Computed values

[DFT (LDA)] Cd1 Pb1 Se2 (space group No. 156), at 6 GPa: calculated lowest direct bandgap = 1.108 eV
[DFT-HSE06] Al1 Ta5 W4 (space group No. 123): bulk modulus B0 = 236 GPa
[DFT-r2SCAN] Bi2 Co1 O6 (space group No. 162): transverse wave speed cT in a polycrystalline solid = 2.291 km s⁻¹, Debye temperature from elastic constants = 329.6 K
[r²SCAN+D3(BJ)] gold(III) chloride (space group No. 14): atomic volume = 25.9 Å³/atom [lab value: volume 26.81 Å³/atom (diffraction)]
[DFT-HSE06] Al3 As2 In3 Sb4 (space group No. 156): calculated lowest direct bandgap = 0.374 eV
[DFT (LDA)] Bi2 Mn1 O9 Sr3 (space group No. 164) (remark: doubtful: it includes the strain energy of another functional's geometry): formation enthalpy = -2.29 eV/atom
[DFT-r2SCAN] Ag2 Si1 Te3 (space group No. 44): formation enthalpy = -0.08 eV/atom
[MACE-MPA-0 (machine-learned potential)] anatase TiO2 (space group I41/amd), -0.5% uniaxial strain along [100]: atomic volume = 11.8 Å³/atom [lab value: unstrained TiO2 (I41/amd): volume 11.37 Å³/atom (298 K, diffraction)]